orthorhombic cesium scandium oxide (CsScO2) (Pna21) by DFT-HSE06 -> calculated bandgap energy 5.30 eV
monoclinic BiTeCl (bismuth tellurochloride) (P21/m) by DFT-HSE06 -> calculated bandgap energy 1.47 eV [measured: BiTeCl (polar hexagonal layered, P63mc): band gap 0.7 eV (optical spectroscopy)]
tetragonal lithium yttrium indium oxide (Li2YInO4) (I-4m2) by DD-r2SCANH with spin-orbit coupling -> calculated bandgap energy 5.29 eV
tetragonal CdSiN2 (I-42d) by DFT-HSE06 -> calculated bandgap energy 3.04 eV